First-principles data

diamond-cubic Ge (space group No. 227), (111) surface, film thickness: 16.4 Å, termination: H by WC => ionization energy 4.33 eV
zinc-blende GaP (space group No. 216), (110) surface, film thickness 7.7 Å by LDA => ionization energy 5.55 eV; vs lab value: ionisation energy 6.01 eV ((110) face)
Sb2Te3 (space group R-3m), sheet, 1 layer by HSE06 => ionization energy 5.05 eV
Sc2Ge2S5, two-dimensional crystal by WC => ionization energy 6.20 eV
BN (space group No. 187), two-dimensional crystal, 2L by LDA (remark: doubtful) => ionization energy 6.14 eV
KAlF4 (space group No. 119), (100) surface, film thickness 18.3 Å by r²SCAN+rVV10 => ionization energy 9.36 eV
Al2CS (space group No. 160), (11-20) surface, film thickness 3.5 Å by HSEsol => ionization energy 5.46 eV
ScAgBr4 (space group No. 10), two-dimensional crystal, 2L by PBE+D3(BJ) => ionization energy 5.98 eV
YAlO3 (space group No. 167), (11-20) surface, film thickness 8.0 Å by HSE06@PBE => ionization energy 7.66 eV
Cd2MgS3 (space group No. 156), (11-20) surface, film thickness 4.1 Å by GGA-PBEsol => ionization energy 6.22 eV
GaSe, sheet by PBE0@PBE => ionization energy 6.67 eV
Cd2Hg2SeTe3 (space group P3m1), (11-20) surface, 11.3 Å film by GGA-PBEsol => ionization energy 5.22 eV
Na3Cl2I (space group No. 164), (11-20) surface, film thickness 8.5 Å by GGA-PBEsol => ionization energy 5.67 eV
PbFCl (space group No. 194), (11-20) surface, film thickness 4.3 Å by GGA-PBE => ionization energy 6.99 eV
InGaSSe (space group No. 160), two-dimensional crystal, 4L by PBE+D3(BJ) (remark: doubtful) => ionization energy 5.62 eV
wurtzite AlP (space group P63mc), (11-20) surface, 7.7 Å film by PBE0@PBE => ionization energy 6.69 eV
PbS, (001) thin film, ca. 15 Å thick by HSE06 => ionization energy 4.39 eV
wurtzite GaSb (space group No. 186), (10-10) surface, film thickness 14.9 Å by LAK => ionization energy 4.55 eV; vs lab value: GaSb (F-43m): ionisation energy 4.71 eV (photothreshold)
Sn (space group No. 206), (110) surface, film thickness: 8.4 Å, termination: H by GGA-PBE => ionization energy 4.48 eV
GaS, sheet by GGA-PBE => ionization energy 6.28 eV
AlBAs2 (space group No. 160), (11-20) surface, film thickness 12.8 Å by LAK => ionization energy 4.95 eV
WSe2, two-dimensional crystal by revTPSS => ionization energy 5.17 eV
ordered Sc0.5Al0.5N (space group No. 166), (11-20) surface, film thickness 7.6 Å by WC => ionization energy 3.50 eV
ordered Sb2S1.5Te1.5 (space group No. 12), (010) surface, film thickness 6.1 Å by GGA-PBE => ionization energy 4.70 eV
In5P3As2 (space group I-4m2), (100) surface, 8.4 Å film by GGA-PBE => ionization energy 5.04 eV
CdPdO2 (space group No. 53), (110) surface, film thickness 5.3 Å by LDA => ionization energy 5.51 eV
InSe (space group R3m), sheet, 3 layers by PBE+D3(BJ) => ionization energy 5.48 eV
SnPbSSe (space group No. 156), (11-20) surface, film thickness 8.1 Å by GGA-PBEsol (remark: doubtful: the cells may differ in a second way, such as a distortion that only some of them made, so their differences needn't come from the stated change) => ionization energy 4.49 eV
NaHS (space group No. 11), (110) surface, film thickness 8.7 Å by r²SCAN+D4 => ionization energy 5.27 eV
Ca3BN3 (space group No. 123), (110) surface, film thickness 10.1 Å by GGA-PBE => ionization energy 2.81 eV
zinc-blende AlAs (space group No. 216), (110) surface, film thickness 8.0 Å by MS2 => ionization energy 5.68 eV; vs lab value: AlAs (F-43m): ionisation energy 6 eV
CdSiNSb (space group No. 156), (11-20) surface, film thickness 7.8 Å by r²SCAN => ionization energy 5.00 eV